First-principles data

Calculations on TiTaNb3Ru5 (space group Pm) with SevenNet-l3i5 (machine-learned potential) yield an atomic volume of 16 Å³/atom.
Calculations on WCr3O12 (space group No. 6) (-1.5% biaxial strain in the (001) plane) with rVV10 yield an atomic volume of 12 Å³/atom.
Calculations on Na2LiAlF6 (space group No. 225) with GGA-PBE yield an atomic volume of 11 Å³/atom. In the lab, Na2LiAlF6 (P21/c) shows a volume of 10.63 Å³/atom (293 K, diffraction).
With GGA-PBE, we obtain for MgZnO2 (space group No. 160) (-4.5% biaxial strain in the (0001) plane) an atomic volume of 12 Å³/atom.
With LDA, we obtain for Ga3NPAs (space group No. 156) an atomic volume of 18 Å³/atom.
With MACE-MPA-0 (machine-learned potential), we obtain for InP (space group I4/mcm) an atomic volume of 21 Å³/atom. Experimentally, InP (F-43m) has a volume of 25.03 Å³/atom (diffraction).
With PET-OMAD-S (machine-learned potential), we obtain for K2AuBiI6 (space group Fm-3m) an atomic volume of 41 Å³/atom.
Calculations on Ta5NbN6 (space group No. 8) (+3% uniaxial strain along [100]) with r²SCAN yield an atomic volume of 12 Å³/atom.
With LDA+U, we obtain for KBiPb2O6 (space group No. 121) an atomic volume of 14 Å³/atom.
Calculations on tetragonal Pt2Si with PET-OMAD-S (machine-learned potential) (remark: doubtful) yield an atomic volume of 15 Å³/atom. When Pt2Si (I4/mmm) is measured, the volume is 15.49 Å³/atom (diffraction).
With GGA-PBEsol, we obtain for CsRbPtCl6 (space group No. 216) (at 8 GPa) an atomic volume of 22 Å³/atom.
With revPBE, we obtain for hexagonal ZnS (-2.4% biaxial strain in the (0001) plane) an atomic volume of 20 Å³/atom. In experiments on unstrained ZnS (P63mc), the volume is 19.81 Å³/atom (diffraction).
Calculations on bcc Fe (space group No. 229) with GGA-PBEsol yield an atomic volume of 11 Å³/atom. In experiments on it, the volume is 11.73 Å³/atom (diffraction).
Calculations on Hf2ZrSiO8 (space group Pmm2) with PET-OMat-S (machine-learned potential) yield an atomic volume of 11 Å³/atom.
With r²SCAN+D3(BJ), we obtain for AsI3 (space group R-3) an atomic volume of 39 Å³/atom. In the lab, it shows a volume of 40.19 Å³/atom (diffraction).
With CHGNet 0.3.0 (machine-learned potential), we obtain for InAs (+2.4% biaxial strain in the (111) plane) an atomic volume of 30 Å³/atom. In experiments on unstrained InAs (F-43m), the volume is 27.79 Å³/atom (diffraction).